DFT results

PBEsol predicts that Nb2VRu3Si3 (Amm2) has a calculated energy band gap of 0.0 eV.
PBEsol predicts that orthorhombic tungsten triselenide (WSe3) (Cmcm) has a calculated energy band gap of 0.0 eV.
RPBE gives rhombohedral NiLiOS (R3m) (under an applied pressure of 16 GPa) a calculated energy band gap of 0.0 eV.
HSE06@PBE predicts that orthorhombic indium monobromide (InBr) (Cmcm) (under an applied pressure of 4.5 GPa) has a calculated energy band gap of 0.6 eV. When InBr (Cmcm) at ambient pressure is measured, the band gap is 2.13 eV (single crystal, 2 K, wavelength-modulated absorption).